Calculated properties

compound & symmetry & case & functional & result & measured \\
\hline
molybdenum mononitride & Pnma, orthorhombic & - & r2SCAN meta-GGA & electronic density of states near the Fermi level (within about 0.2 eV) 0.360 states/eV per atom; polycrystalline shear modulus in the Voigt-Reuss-Hill approximation 222.2 GPa; polycrystalline Young's modulus (Hill) 549.3 GPa; ΔE relative to P63/mmc -13.58 meV atom⁻¹; ν (Hill average) 0.236; longitudinal sound velocity vl (polycrystalline) 8.438 km s⁻¹ & MoN (P63mc): shear modulus = 190 GPa (ultrasonic sound velocities) \\
CoAu₇Si₂ & I4/mmm, tetragonal & lattice fixed to that of CoPt₇Si₂ & r2SCAN meta-GGA & average nearest-neighbor distance 2.517 angstrom; first-shell ⟨d⟩ at the Au site 2.666 angstrom & - \\